First-principles data

DFT (PBEsol) gives a 2D slab of Cl₃Co an ionisation energy of 6.41 eV.

EAM (force field) gives Cu₂PdPt in Fm-3m an elastic tensor component C11 of 129.4 GPa, an elastic tensor component C12 of 155.2 GPa and an elastic tensor component C44 of 83.08 GPa.

DFT (PBEsol) gives P substituting for B in Ta3B2 in P4/mbm (1 in 12) a substitutional energy of -0.29 eV.

r2SCAN meta-GGA gives a (11-20) film of SrSn2Ge2 (about 10 Å thick (on the ordered crystal's own axes), with In for the outermost Sn) an electron work function of 3.64 eV.

HSE06 hybrid DFT predicts that HgI₂Pb₂S₂ (010) in C2/m (11.1 Å film) has a surface energy σ of 0.18 J/m².

HSE06 hybrid DFT gives a (100)-oriented film of AuLaPtSi₂ (about 11 Å thick (on the ordered crystal's own axes), with Pd for the outermost Au) an electron work function of 3.93 eV.

r2SCAN meta-GGA predicts that AgBiSn (11-20) in R-3m (9.0 Å film) has an electron work function of 4.47 eV.

DFT-LDA predicts that BCaCo₂P (100) in I4mm (5.4 Å film) has a mean density of states in a window of roughly ±0.2 eV centred on EF of 0.598 states/eV per atom.

DFT (PBEsol) gives C₂NbTa (11-20) in R3m (7.7 Å film) a surface energy σ of 3.69 J/m².

MACE-MPA-0 (machine-learned potential) gives Fe₄NbP₄Zr₃ in Pm a transverse wave speed cT in a polycrystalline solid of 3.805 km/s and a Debye temperature ΘD from the average sound velocity of 528.8 K.

DFT (PBEsol) predicts that Cu₃Ga₃O₂S₄ in P-1 has a V/N of 15.8 Å^3/atom.

HSE06 hybrid DFT predicts that Cl at the S position (next to 1 Hf and 2 V) in a sheet of Hf₂S₄Te₂V (1 in 12) (remark: doubtful) has a M_tot per cell of 6 μB.

r2SCAN meta-GGA predicts that AsCd₃Se₃Te₅Zn₆ in Cm (far pair) has a lattice parameter a of 14.32 Å, a lattice constant b of 12.43 Å, a c-axis length of 12.39 Å and a closest separation of the As atom pair of 7.200 Å.

WC gives Sc₄Zr₅ (101) in I4/mmm (8.1 Å film) an electron work function of 3.31 eV.

DD-r2SCANH gives Mg at the Hf position in orthorhombic perovskite HfO₃Sr in Pnma (1 in 8) a calculated largest energy gap near the Fermi level of 4.773 eV, a calculated highest occupied to lowest unoccupied eigenvalue gap of 1.452 eV, a M_tot per cell of 2 μB and a largest local magnetic moment (spin contribution) of 0.700 μB. When HfO3Sr (Pnma) is measured, the band gap is 6.1 eV (film, spectroscopic ellipsometry).

DFT (PBEsol) gives the (110) surface of Y3Co2Ni in P4/mmm (4.7 Å film) a surface energy σ of 1.14 J/m².